Formula & Space group & System & Method & Remark & Result & observed \\
\hline
GeSi$_{3}$ & No. 38 & at a (11-20) biaxial strain of +0.75% & PBEsol & - & unit cell dimension a 12.88 Å; lattice constant b 3.860 Å; c 6.756 Å & - \\
InSe & - & sheet & PBEsol & - & unit cell dimension a 3.985 Å; mean NN distance 2.636 Å; height difference Δz between the highest and lowest atoms 5.342 Å; mean In–neighbor distance (4 nearest neighbors) 2.669 Å & - \\
IrRuO$_{4}$ & No. 65 & -1.5% (100) epitaxial strain, {110} in tetragonal indexing & PBEsol & - & unit cell dimension a 6.232 Å; lattice constant b 6.377 Å; c 3.087 Å & - \\
MoWSeTe$_{3}$ & No. 156 & Br replacing Te (site 1 of 3), 1 of 12 replaced & rev-vdW-DF2 & - & unit cell dimension a 3.459 Å; c 13.89 Å; average of the 3 shortest interatomic distances from the doping site 2.636 Å; lattice volume change on a per-atom basis -0.386 % & - \\
zinc-blende copper(II) oxide & - & N replacing O, N doping level: 6.25% & r²SCAN & - & unit cell dimension a 4.463 Å; average of the 4 shortest interatomic distances from the doping site 1.836 Å; lattice volume change on a per-atom basis -0.417 % & - \\
alpha-NaFeO2 & R-3m & As substituting for O, 1 in 14 & PBE & not the ground state & unit cell dimension a 3.132 Å; c 16.44 Å; average of the 3 shortest interatomic distances from the doping site 2.356 Å; lattice volume change on a per-atom basis 6.101 % & - \\
CoIrSi$_{4}$ & No. 123 & - & PBE & - & unit cell dimension a 3.843 Å; c 5.756 Å; theoretical density 7.100 g/cc; mean NN distance 2.352 Å; minimum nearest-neighbour distance 2.327 Å & - \\
TiGeSi & No. 43 & - & PBEsol & - & unit cell dimension a 4.879 Å; lattice constant b 8.620 Å; c 8.349 Å; theoretical density 5.621 g/cc; mean NN distance 2.569 Å; minimum nearest-neighbour distance 2.569 Å & - \\
B2 CoAl & Pm-3m & - & PBEsol & - & unit cell dimension a 2.830 Å & a = 2.86 Å \\
ZrTiH4 & C2/m & W substituting for Zr, 1 in 4 & PBEsol & - & unit cell dimension a 5.556 Å; lattice constant b 3.207 Å; c 5.533 Å; average of the 8 shortest interatomic distances from the doping site 1.888 Å; lattice volume change on a per-atom basis -3.192 % & - \\
SiSn & No. 44 & Bi replacing Sn (site 3 of 3), -1.2% equibiaxial strain parallel to (001), Bi doping level 16.7% & PBE & - & unit cell dimension a 4.197 Å; lattice constant b 4.246 Å; c 18.84 Å; average of the 4 shortest interatomic distances from the doping site 2.841 Å; lattice volume change on a per-atom basis 2.110 % & - \\
Al$_{5}$GaSb$_{6}$ & No. 156 & Zn replacing Al (site 1 of 5), 1 of 15 replaced & r²SCAN & - & unit cell dimension a 4.364 Å; c 21.34 Å; average of the 4 shortest interatomic distances from the doping site 2.636 Å; lattice volume change on a per-atom basis -0.345 % & - \\
hafnium diselenide & No. 164 & As replacing Se, -0.75% biaxial strain in the (0001) plane, 1/18 doping & PBE+D3(BJ) & - & unit cell dimension a 3.687 Å; c 6.024 Å; average of the 3 shortest interatomic distances from the doping site 2.650 Å; lattice volume change on a per-atom basis -1.164 % & - \\
Ga$_{4}$C & No. 166 & - & PBE & - & unit cell dimension a 7.669 Å; c 17.53 Å; theoretical density 4.868 g/cc; mean NN distance 2.087 Å; mean nearest-neighbor distance d$_{NN}$(Ga) 2.276 Å & - \\
PdTeSe & No. 156 & - & PBEsol & - & unit cell dimension a 3.906 Å; c 4.866 Å & - \\
zircon-type LuPO4 & I41/amd & Ti substituting for Lu, 1 in 6 & PBEsol & - & unit cell dimension a 6.766 Å; c 5.896 Å; average of the 8 shortest interatomic distances from the doping site 2.212 Å; lattice volume change on a per-atom basis -1.779 % & - \\
ZnMgO$_{2}$ & No. 8 & at a (10-10) biaxial strain of -2% & PBE & - & unit cell dimension a 5.831 Å; lattice constant b 3.234 Å; c 5.103 Å & - \\
ilmenite-type MnNiO3 & R-3 & Cd substituting for Ni, 1 in 8 & PBEsol & - & unit cell dimension a 4.887 Å; c 13.48 Å; average of the 6 shortest interatomic distances from the doping site 2.199 Å; lattice volume change on a per-atom basis 3.057 % & - \\
GaAlO$_{3}$ & No. 161 & - & PBE & - & unit cell dimension a 4.939 Å; c 13.35 Å & - \\
ferrous selenide & No. 129 & Sb replacing Se, Sb doping level: 25% & rev-vdW-DF2 & doubtful: the cells may be in different spin or electronic states, so their differences needn't come from the stated change & unit cell dimension a 3.599 Å; c 5.809 Å; lattice volume change on a per-atom basis 3.612 % & - \\
Cu$_{3}$Co & No. 63 & Au replacing Cu (next to 2 Co and 10 Cu), Au doping level: 8.33% & PBEsol & - & unit cell dimension a 7.319 Å; lattice constant b 7.134 Å; c 3.536 Å; average of the 12 shortest interatomic distances from the doping site 2.593 Å; lattice volume change on a per-atom basis 3.736 % & - \\
SnSi11 & P3m1 & Sb substituting for Si (site 7 of 11), 1 in 44 & r²SCAN & - & unit cell dimension a 3.930 Å; c 19.20 Å; average of the 4 shortest interatomic distances from the doping site 2.578 Å; lattice volume change on a per-atom basis 0.979 % & - \\
Ga$_{4}$InAs$_{5}$ & No. 82 & Be replacing Ga, Be doping level: 25% & PBEsol & - & unit cell dimension a 8.880 Å; c 5.652 Å; average of the 4 shortest interatomic distances from the doping site 2.250 Å; lattice volume change on a per-atom basis -5.915 % & - \\
ZrHfS$_{3}$Se & No. 156 & - & r2SCAN+D3(BJ) & - & unit cell dimension a 3.673 Å; c 11.88 Å & - \\
yttrium orthoaluminate & No. 167 & Cd replacing Al, 1 of 8 replaced & PBE & - & unit cell dimension a 5.419 Å; c 12.85 Å; average of the 6 shortest interatomic distances from the doping site 2.178 Å; lattice volume change on a per-atom basis 5.134 % & - \\
In$_{2}$TeSe & No. 186 & Si replacing In (next to 1 In and 3 Se), 1 of 16 replaced & r2SCAN+D3(BJ) & - & unit cell dimension a 4.174 Å; c 17.29 Å; average of the 4 shortest interatomic distances from the doping site 2.429 Å; lattice volume change on a per-atom basis -1.327 % & - \\
PtPdNi2Si4 & Pm & - & PBE & - & unit cell dimension a 5.398 Å; lattice constant b 3.486 Å; c 5.867 Å & - \\
GaInS$_{2}$ & No. 160 & - & PBE+D3(BJ) & - & unit cell dimension a 3.729 Å; c 23.58 Å & - \\
Ca$_{2}$AsH & No. 123 & - & PBEsol & - & unit cell dimension a 4.708 Å; c 3.845 Å & - \\
TiZrS$_{4}$ & No. 164 & - & PBE+D3(BJ) & - & unit cell dimension a 3.509 Å; c 11.19 Å & - \\
HfTa2C3 & Cmcm & - & PBEsol & - & unit cell dimension a 4.493 Å; lattice constant b 13.48 Å; c 4.500 Å; theoretical density 14.05 g/cc; mean NN distance 2.226 Å; minimum nearest-neighbour distance 2.218 Å & - \\
PtNiSi2 & Pmn21 & Fe substituting for Ni, 1 in 8 & LDA & - & unit cell dimension a 3.465 Å; lattice constant b 5.278 Å; c 5.745 Å; average of the 10 shortest interatomic distances from the doping site 2.521 Å; lattice volume change on a per-atom basis -0.293 % & - \\